DFT results

ordered BeSn<sub>0.5</sub>Si<sub>0.5</sub>Sb<sub>0.5</sub>As<sub>1.5</sub> (P1) by DFT (PBEsol) => volume 21.7 A^3/atom
Ag<sub>2</sub>Ba<sub>8</sub>PtRh (P2/m), neutral V<sub>Ba</sub> center (next to 2 Ag and 1 Rh), calculated in a cell of 24 atoms by DFT (PBEsol) => density of states within about 0.4 eV of the Fermi energy 0.691 states/eV per atom
AlAs<sub>3</sub>GaIn (P3m1), (11-20) facet, 6.2 Å thick film by MGGAC => E<sub>vac</sub> − E<sub>VBM</sub> 5.76 eV
Hf<sub>6</sub>InPbZn<sub>4</sub> (I4/mmm) by r2SCAN meta-GGA => bulk modulus B 109 GPa
BaBiMg<sub>2</sub>Sb (P3m1), P<sub>Sb</sub> center, 1 out of 9 by PET-OMat-S (machine-learned potential) => substitution energy E<sub>sub</sub> -0.14 eV
Hf<sub>2</sub>MoPd (Fm-3m), (110) facet, 11.5 Å thick film by HSE06 hybrid DFT => computed band gap E<sub>g</sub> 0.00 eV
Cd<sub>2</sub>HgS<sub>2</sub>Se (Cmc2<sub>1</sub>), (100) facet, 12.6 Å thick film by HSE06 hybrid DFT => computed direct band gap 1.937 eV
Nb<sub>2</sub>Ru (P-3m1), (10-10) facet, 7.8 Å thick film by DFT (PBEsol) => computed band gap E<sub>g</sub> 0.00 eV
Ni5Ge3 (P63/mcm), Sb substituting for Ge, 1 in 12 by r2SCAN meta-GGA => substitution energy E<sub>sub</sub> 0.98 eV
Ca<sub>3</sub>RhZn<sub>3</sub> (P-1) by r2SCAN meta-GGA => density of states within about 0.4 eV of the Fermi energy 0.563 states/eV per atom
Hf<sub>3</sub>S<sub>4</sub>Se<sub>2</sub> (P31m), neutral S<sub>Se</sub> center, 27-atom simulation cell, with respect to the elemental phases by r2SCAN+D3(BJ) => E<sub>form</sub> -0.51 eV
AsBiMg<sub>2</sub>O<sub>6</sub> (Cmcm), Cl<sub>O</sub> center (4-fold site), 1 out of 24 by r2SCAN+D4 (remark: doubtful: the moment doesn't fit the electron count, so bands are partly filled on this k-mesh) => cell spin magnetic moment 0.630 μB, maximum site-projected spin moment 0.041 μB
Nb<sub>4</sub>Si<sub>3</sub>Ta (C2/c), neutral Ta<sub>Nb</sub> center, 32-atom simulation cell, with respect to the elemental phases by vdW-DF-cx (remark: doubtful: it includes the strain energy of another functional's geometry) => E<sub>form</sub> 0.13 eV
AgIn<sub>4</sub> (I4/m) by r2SCAN meta-GGA => heat of formation 0.04 eV/atom
GaInO<sub>6</sub>W (P-42<sub>1</sub>m) by r2SCAN+rVV10 => heat of formation -2.14 eV/atom
AlTi<sub>3</sub>Zr<sub>2</sub> (P-62c), neutral Ti<sub>Zr</sub> center, calculated in a cell of 36 atoms by DFT (PBEsol) => density of states within about 0.4 eV of the Fermi energy 1.233 states/eV per atom
Pd4AuSn (C2/m), (110) surface, 7.1 Å film by DFT (PBEsol) (remark: doubtful) => density of states within about 0.2 eV of the Fermi energy 0.535 states/eV per atom
Ag<sub>2</sub>Al<sub>3</sub>CuW<sub>2</sub> (P4mm) by r2SCAN meta-GGA => a-axis length 3.801 Å, c-axis lattice parameter 8.390 Å
MoS<sub>3</sub>SeV, I<sub>S</sub> center (site 2 of 3) in a sheet, 8.33% I-doped by DFT (PBEsol) (remark: doubtful) => electron work function 5.84 eV
AsC<sub>2</sub>Hf<sub>4</sub>Sn (P-6m2) by DFT (PBEsol) (remark: doubtful: the average over energy may be far from the value at the Fermi level itself, and can even change the other way) => density of states within about 0.4 eV of the Fermi energy 0.338 states/eV per atom
Ti10Ge3Si3 (P-62m), Ni substituting for Si, 1 in 6 by DFT (PBEsol) => density of states within about 0.4 eV of the Fermi energy 0.791 states/eV per atom
silver gallium ditelluride (I-42d), Ti<sub>Ag</sub> center, 1 out of 8 by HSE06 hybrid DFT => computed largest gap near E<sub>F</sub> 0.931 eV, computed E<sub>LUMO</sub> − E<sub>HOMO</sub> 0.000 eV [expt.: undoped AgGaTe2 (I-42d): band gap = 1.32 eV]
ordered InSe<sub>0.75</sub>S<sub>0.25</sub> (Imm2), neutral In<sub>i</sub> center, calculated in a cell of 32 atoms by HSE06+D3(BJ) (remark: doubtful: the cells may differ in a second way, such as a distortion that only some of them made, so their differences needn't come from the stated change) => computed largest gap near E<sub>F</sub> 0.992 eV
Nb<sub>2</sub>NiS<sub>4</sub>Se<sub>2</sub>, free-standing 2D crystal by BEEF-vdW => electron work function 5.64 eV